1. W (#227), under biaxial strain of +2.25% in the (001) plane: r2SCAN average volume per atom 16.8 Å3/atom [experiment: unstrained W (Im-3m): volume = 15.85 Å³/atom (298 K, diffraction)]
2. Pb$_3$SnTe$_4$ (#12): r2SCAN average volume per atom 34.3 Å3/atom
3. NaHf$_2$Cl$_6$ (#162): HSE06 average volume per atom 24.7 Å3/atom
4. Ga$_8$P$_4$As$_3$Sb (#156), +2% axial strain in the [11$\bar{2}$0] direction: r2SCAN average volume per atom 22.4 Å3/atom
5. TiNi$_2$Sb (#225): PBEsol average volume per atom 13.8 Å3/atom
6. PbZrO$_3$ (#87), P = 5 GPa: PBEsol average volume per atom 15.0 Å3/atom [experiment: PbZrO3 (Pbam) at ambient pressure: volume = 14.27 Å³/atom (100 K, diffraction)]
7. Sc$_2$GeTe (#156): MACE-MPA-0 (machine-learned potential) average volume per atom 23.7 Å3/atom
8. Y$_4$GaScN$_6$ (#12): r2SCAN average volume per atom 13.4 Å3/atom
9. Sc$_4$H$_{11}$F (#8): r2SCAN average volume per atom 7.7 Å3/atom
10. CdCoSe$_2$ (#115): r²SCAN+rVV10 (remark: not the ground state) average volume per atom 23.5 Å3/atom
11. Ag2InGaSeTe3 (Cm), Cm order with 50% unlike pairs: MACE-MPA-0 (machine-learned potential) average volume per atom 31.9 Å3/atom
12. cinnabar (HgS), under biaxial strain of -0.75% in the (11$\bar{2}$0) plane: SevenNet-0+D3(BJ) (machine-learned potential) average volume per atom 23.8 Å3/atom [experiment: unstrained HgS (P3221): volume = 23.55 Å³/atom (diffraction)]
13. ZrSiO4 (I41/amd), +2% biaxial strain in the (110) plane: PBEsol average volume per atom 11.1 Å3/atom [experiment: unstrained ZrSiO4 (I41/amd): volume = 10.97 Å³/atom (diffraction)]
14. Ti$_3$Si$_4$C$_7$ (#160): PET-OMat-S (machine-learned potential) average volume per atom 11.7 Å3/atom
15. CuOBr (#33): HSE06+D3(BJ) average volume per atom 19.3 Å3/atom
16. Ruddlesden–Popper Sr$_3$Ru$_2$O$_7$ (#139), under biaxial strain of -0.8% in the (001) plane: MACE-MPA-0 (machine-learned potential) average volume per atom 13.4 Å3/atom [experiment: unstrained Sr3Ru2O7 (I4/mmm): volume = 12.96 Å³/atom (diffraction)]
17. Ti$_6$Ga$_2$P (#189): r2SCAN average volume per atom 15.9 Å3/atom
18. RbSrSb (#194): HSE12 average volume per atom 37.0 Å3/atom
19. AgGaTe2 (I-42d), at 1 GPa: MACE-MPA-0+D3(BJ) (machine-learned potential) average volume per atom 29.6 Å3/atom [experiment: AgGaTe2 (I-42d) at ambient pressure: volume = 29.51 Å³/atom (diffraction)]
20. Hf$_2$S$_3$ (#12): SCAN average volume per atom 19.4 Å3/atom
21. FeCo$_4$Zn$_5$ (#123): PBEsol (remark: doubtful: it relaxed to a cell whose proportions differ from the given one's by over 8%) average volume per atom 11.7 Å3/atom
22. K2LiScBr6 (I4/m), +0.75% biaxial strain in the (001) plane: HSE06 average volume per atom 30.4 Å3/atom
23. Pt$_3$CuNi$_4$ (#25): MACE-MPA-0 (machine-learned potential) average volume per atom 13.0 Å3/atom
24. MoFeIr$_2$ (#123), +2.4% axial strain in the [001] direction: PBEsol average volume per atom 13.5 Å3/atom
25. Ir$_7$Ni (#225): r2SCAN average volume per atom 14.0 Å3/atom
26. MgAg2MnO4 (P2/m), -1.5% biaxial strain in the (001) plane: N12 average volume per atom 11.3 Å3/atom
27. Sc$_4$Te$_3$Se (#221), Imma site ordering, fraction of unlike pairs = 50%: r2SCAN average volume per atom 24.4 Å3/atom
28. La$_2$PdPtGa$_4$Al$_8$ (#139): r²SCAN+rVV10 average volume per atom 18.7 Å3/atom
29. TiMo$_8$ (#139): HSE06 average volume per atom 15.4 Å3/atom
30. SC16 GaAs, under biaxial strain of +2.4% in the (001) plane: PET-OMat-S (machine-learned potential) average volume per atom 22.7 Å3/atom [experiment: unstrained GaAs (F-43m): volume = 22.59 Å³/atom (diffraction)]
31. O (P41212): PET-OMat-S+D3(BJ) (machine-learned potential) average volume per atom 19.8 Å3/atom
32. monoclinic KO$_3$Cl: vdW-DF2 average volume per atom 17.6 Å3/atom [experiment: volume = 17.05 Å³/atom (diffraction)]